First-principles data

The (1 1 0) face of CoNiGeSi (space group Pmm2) (4.4 Å thick film) was studied in DFT (PBEsol), where its average DOS within approximately ±0.2 eV of the Fermi level equals 0.986 states/eV per atom.

Within DFT (PBEsol), the (1 1 0) face of FeCoPt$_{2}$ (space group Pmmm) (4.3 Å thick film) is found to have a vacuum work function of 5.29 eV.

Within DFT (PBE), the (0 1 0) face of BeZn$_{2}$S$_{2}$Te (space group Imm2) (3.9 Å thick film) is found to have a surface energy γ of 0.26 J/m2.

Within LAK, a neutral vacancy on the silver sublattice in AgReO$_{4}$ (space group I4$_{1}$/a) (24-atom simulation cell) is found to have a total magnetization of the cell of 1 Bohr magnetons and a highest spin magnetic moment among all atomic sites of 0.236 Bohr magnetons.

Within MACE-MPA-0 (machine-learned potential), the (100) surface of Pt2Mo-type VNi2 (space group Immm) (7.5 Å film) is found to have a surface energy γ of 2.65 J/m2.

Within PBE0@PBE, the (010) surface of Ga2AlP3 (space group Imm2) (17.5 Å film) is found to have a calculated smallest direct gap of 3.154 eV.

Ca$_{2}$HfGeO$_{6}$ (space group Fm$\bar{3}$m) was studied in DFT (PBE), where its effective mass of electrons equals 0.36 m₀.

Within vdW-DF2, a (0001) slab of NbSi$_{2}$ (thickness of about 13 Å, with substitution of the outermost Nb by Mo) is found to have a vacuum work function of 4.45 eV.

Within DFT (PBE), the (1 0 0) face of ordered CsCl$_{0.2}$Br$_{0.8}$ (space group I4/m) (5.6 Å thick film) is found to have a conduction band minimum below the vacuum level of 0.33 eV.

natisite-type Li$_{2}$TiGeO$_{5}$ was studied in DFT (PBEsol), where its lattice parameter along the a axis equals 6.609 angstrom and its lattice parameter c equals 4.419 angstrom. Measurements on Li2TiGeO5 (P4/nmm) find a = 6.611, c = 4.437 Å (X-ray powder diffraction).

ordered NaO$_{3}$I$_{0.75}$Br$_{0.25}$ (space group R3) was studied in DFT (PBEsol), where its mean atomic volume equals 15.4 A^3/atom.

A neutral N vacancy in chalcopyrite MgSiN2 (space group I-42d) (32-atom cell) was studied in DFT (PBEsol), where its largest displacement of a host atom equals 0.136 angstrom.

Within DFT (PBEsol), hexagonal close-packed Na is found to have a ρ$_{calc}$ of 1.075 g cm⁻³. Experiment gives it a density of 1.009 g/cm³ (hcp, 5 K, X-ray).

Within DFT (PBE), the (11-20) surface of ZnHg2S2Se (space group P3m1) (6.2 Å film) is found to have a calculated band gap E$_{g}$ of 1.21 eV.

A 2D sheet of rhombohedral graphite (C) (layer number N = 1) was studied in rev-vdW-DF2, where its vacuum work function equals 4.39 eV. As measured, C (graphene, P63/mmc) has a work function of 4.34 eV (monolayer, film).

Within DFT-LDA, Bi2Sb2S3Te3 (space group Cm) (remark: doubtful: it includes the strain energy of another functional's geometry) is found to have a formation energy per atom of -0.23 eV per atom.

Within rVV10, a sheet of BaSrHf2Se12 (remark: doubtful) is found to have an average DOS within approximately ±0.4 eV of the Fermi level of 0.335 states/eV per atom.

HfNF (space group P$\bar{1}$) was studied in DFT (PBE), where its formation energy per atom equals -2.41 eV per atom.

Within SCAN, PbSi$_{3}$C$_{2}$Ge$_{2}$ (space group Cmm2) is found to have an average DOS within approximately ±0.4 eV of the Fermi level of 0.272 states/eV per atom.

Within DFT (PBE), LiSc$_{2}$NbO$_{6}$ (space group Pm) (remark: doubtful: it includes the strain energy of another functional's geometry) is found to have a formation energy per atom of -2.95 eV per atom.

Within LDA (VWN), AlGaH6 (space group Imma) (remark: doubtful: it includes the strain energy of another functional's geometry) is found to have a mixing enthalpy with respect to Fd$\bar{3}$m AlH$_{3}$ and Fd$\bar{3}$m GaH$_{3}$ of 13.41 meV per atom.

Within revTPSS, ZrTa3C4 (space group Pm-3m) is found to have a calculated band gap E$_{g}$ of 0.00 eV.

Within AM05, a neutral vacancy on the mercury sublattice (site 1 of 3) in CdHg$_{3}$Zn$_{2}$Te$_{6}$ (space group P3m1) (36-atom supercell, referenced to the pure elements) (remark: doubtful: it includes the strain energy of another functional's geometry) is found to have an energy of formation of 1.27 eV.

Within PBE0@PBE, InAlSb2 (space group P3m1) is found to have a calculated smallest direct gap of 1.578 eV.

ordered Sc$_{0.6}$In$_{0.4}$N (space group I4/mmm) was studied in PET-MAD-S 1.6 (machine-learned potential), where its B$_{0}$ equals 191 GPa.

Titanium-site sodium in TiAl$_{3}$ (space group C2/m) (sublattice concentration 1/8) was studied in r2SCAN meta-GGA (remark: doubtful: it includes the strain energy of another functional's geometry), where its substitution energy equals 2.70 eV.

The (0 1 0) face of marcasite FeTe$_{2}$ (6.2 Å thick film) was studied in DFT (PBEsol) (remark: doubtful), where its surface energy γ equals 1.08 J/m2.

Within AM05, neutral antisite hafnium on the zirconium sublattice (4-fold site) in ordered Hf$_{0.25}$Zr$_{0.5}$Ti$_{0.25}$O$_{2}$ (space group I$\bar{4}$) (24-atom supercell, referenced to the pure elements) (remark: doubtful: it includes the strain energy of another functional's geometry) is found to have an energy of formation of -0.21 eV.

defect chalcopyrite ZnAl$_{2}$Se$_{4}$ was studied in DFT (PBE), where its B$_{0}$ equals 38 GPa. Experiment gives it a bulk modulus of 43.7 GPa (defect chalcopyrite, second-order Birch-Murnaghan fit, high-pressure X-ray diffraction).

The (11$\bar{2}$0) face of FeNi (space group P$\bar{6}$m2) (7.6 Å thick film) was studied in PET-OMat-S (machine-learned potential), where its surface energy γ equals 2.34 J/m2.

Within DFT-LDA, a neutral vacancy on the gallium sublattice in ordered Ga$_{0.5}$Al$_{0.5}$Sb$_{0.25}$P$_{0.25}$As$_{0.5}$ (space group Fmm2) (32-atom simulation cell) (remark: doubtful) is found to have a total magnetization of the cell of 0.000 Bohr magnetons and a highest spin magnetic moment among all atomic sites of 0.000 Bohr magnetons.

Within DFT (PBEsol), ordered Hf$_{2.5}$Zr$_{0.5}$N$_{4}$ (space group I$\bar{4}$) is found to have a static dielectric constant ε$_{0}$ of 14.5.